Simulation summary

Crystal  Symmetry  Case  Theory  Remark  Result  experiment
cubic ordered Mg₀.₇₅Zn₀.₂₅O  #221  neutral zinc vacancy (VZn), 32-atom cell  PBE+D3(BJ)+U  -  largest spin moment on one atom 0.149 μB  -
(001) monoclinic ordered Ge₀.₂₅Si₀.₇₅ surface  #10  6.7 Å film, hydrogen-capped  MACE-MPA-0 (machine-learned potential)  -  surface energy relative to the bulk and H2 molecules 0.132 J/m²  -
orthorhombic chromium thiobromide  #59  freestanding sheet, 1 layer  DFT (LDA)  -  ionization energy 5.83 eV  -
rhombohedral indium trifluoride  #167  indium-site tin (SnIn), 1 in 8  DFT-PBEsol  doubtful  net spin moment of the cell 0.393 μB; largest spin moment on one atom 0.110 μB  -
tetragonal C1 Si5  #119  carbon-site boron (BC), 1 in 5  BLYP  doubtful: it includes the strain energy of another functional's geometry  substitution energy -0.61 eV  -
(100) tetragonal aluminium thiophosphate surface  #82  8.3 Å film  HSEsol  -  ionization energy 7.17 eV  -
monoclinic Ba1 Hf1 O6 Sr1 Zr1  #15  -  DFT-PBE  -  energy of formation -3.35 eV/atom  -
triclinic In1 Sb1 Te3  #2  neutral antimony-on-indium antisite defect (SbIn), 30-atom cell, from the pure elements  PET-MAD-S 1.6 (machine-learned potential)  -  defect formation energy 0.76 eV  -
MoSi3C4  P3m1  N substituting for C (site 4 of 4), 1 in 16  MACE-MPA-0 (machine-learned potential)  -  substitution energy -1.45 eV  -
In4AlGaAs6  Cm  neutral In vacancy (site 2 of 2), 36-atom cell, from the pure elements  SevenNet-l3i5 (machine-learned potential)  -  defect formation energy 1.79 eV  -
trigonal ordered In₀.₂₅Ga₀.₇₅Se  #156  selenium-site tellurium (TeSe) (site 4 of 4), 1 in 16  rev-vdW-DF2  -  substitution energy 0.51 eV  -
Ta5NbN6  Cm  neutral Ta vacancy (site 1 of 4), 24-atom cell, from the pure elements  PET-OMAD-S (machine-learned potential)  -  defect formation energy 4.37 eV  -
monoclinic As1 In6 P3 Sb2  #8  -  SevenNet-0 (machine-learned potential)  -  energy of formation -0.15 eV/atom  -
rhombohedral B2 N1 P1  #160  -  rVV10  doubtful: it includes the strain energy of another functional's geometry  energy of formation -0.28 eV/atom  -
InTe  P-6m2  sheet, 1 layer  PBE+D3(BJ)  -  calculated smallest direct gap 1.726 eV  InTe (P63/mmc): band gap 2.1 eV (film, 1 layer, scanning tunnelling spectroscopy)
orthorhombic ordered Si₀.₅Ge₀.₅  #24  -  DFT-r2SCAN  -  lattice constant a 5.552 Å; lattice constant b 5.552 Å; lattice constant c 11.07 Å  -
cubic Br1 Cl1 Na6 O2  #225  neutral bromine vacancy (VBr), 40-atom cell  DFT-r2SCAN  -  mean outward shift of the defect site's first shell of neighbours 0.006 Å; largest shift of a host atom 0.015 Å  -
(100) tetragonal scandium orthotantalate surface  #119  5.9 Å film  SevenNet-l3i5+D3(BJ) (machine-learned potential)  -  surface energy 1.19 J/m2  -
tetragonal Cl4 Cu1 Zn1  #115  neutral zinc-on-copper antisite defect (ZnCu), 24-atom cell  PBE+D3(BJ)  -  largest spin moment on one atom 0.499 μB  -
tetragonal Al1 Ca1 La1 O4  #107  neutral calcium vacancy (VCa), 35-atom cell  DFT-PBE  -  mean outward shift of the defect site's first shell of neighbours 0.140 Å; largest shift of a host atom 0.224 Å  -
hexagonal I1 Mo1 P1  #186  iodine-site sulfur (SI), 1 in 8  rev-vdW-DF2  -  density of states within about 0.4 eV of the Fermi level 0.263 states/eV per atom  -
zirconium monosulfide  -  slab cut parallel to the (10-10) plane, about 12 Å thick  DFT-r2SCAN  -  density of states within about 0.2 eV of the Fermi level 0.452 states/eV per atom  -
S2 Se2 Sn1 Zr1  -  freestanding sheet  DFT-PBE  -  work function 6.21 eV  -
Ga2Al2PN3  I-42m  -  PW91  -  mean electron mass 0.18 m_e  -